RPBE run on Ge2Al2S5 (P-3m1) (remark: doubtful) finished: D(E) averaged from about 0.2 eV below to about 0.2 eV above EF = 0.032 states/eV per atom
DFT-PBEsol run on cubic Cs₂GeI₆ (Fm3̄m), uniaxially strained by -1.2% along [110] finished: mean atomic volume = 40.3 Å³ per atom
DFT-PBE run on orthorhombic AlSb (Pmmn) finished: mean atomic volume = 23.8 Å³ per atom [experiment: AlSb (F-43m): volume = 28.86 Å³/atom (diffraction)]
r²SCAN+rVV10 run on α-GeTe (R3m) finished: K0 = 37 GPa [experiment: bulk modulus = 49.9 GPa]
DFT-PBEsol run on trigonal Zn₆S₃SeTe₂ (P3m1) finished: mean atomic volume = 22.6 Å³ per atom
DFT-PBE run on orthorhombic Al₄CuIrRu₂ (Pmmm), under biaxial strain of +0.75% in the (100) plane finished: D(E) averaged from about 0.2 eV below to about 0.2 eV above EF = 0.283 states/eV per atom, strain energy per atom = 1.305 meV atom⁻¹, mean in-plane stress (negative in compression) = 2.333 GPa
PET-OMAD-S (machine-learned potential) run on CdGa2SnSb4 (Cm) (remark: without LO-TO splitting) finished: highest-frequency Γ mode without LO–TO splitting = 204 1/cm
DFT-PBEsol run on cubic Fe₃Si (Pm3̄m) finished: D(E) averaged from about 0.2 eV below to about 0.2 eV above EF = 0.890 states/eV per atom, Fermi velocity averaged over the Fermi surface = 2.146 10⁵ m/s, spin polarization near the Fermi level = -49.51 %, maximum spin magnetic moment on a single atom = 2.032 μ_B [experiment: Fe3Si (Cu2MnAl type, Fm-3m): ordered moment = 2.15 μB (for Fe, Fe II site)]
DFT-PBE run on orthorhombic Ta₂Se₅ (Pmm2) finished: D(E) averaged from about 0.4 eV below to about 0.4 eV above EF = 0.422 states/eV per atom
DFT (r2SCAN) run on monoclinic NbScLaNaO₆ (C2/m), uniaxially strained by +3% along [100] finished: lattice constant a = 8.170 Å, lattice constant b = 7.976 Å, c-axis length = 7.973 Å, density = 5.060 g cm⁻³, nearest-neighbor distance averaged over all atoms = 2.095 Å, smallest first-neighbour distance of scandium = 2.067 Å
DFT-PBE run on cubic Ti₂LaCaO₆ (Fm3̄m) finished: isotropic Poisson ratio (VRH) = 0.282, vL (polycrystal) = 7.703 km/s, speed of sound (shear waves, polycrystal) = 4.243 km/s, Debye temperature from elastic constants = 614.1 K
PET-OMat-S (machine-learned potential) run on ReSnS2Te2 (Imm2), +1% biaxial strain in the (100) plane finished: mean atomic volume = 29.1 Å³ per atom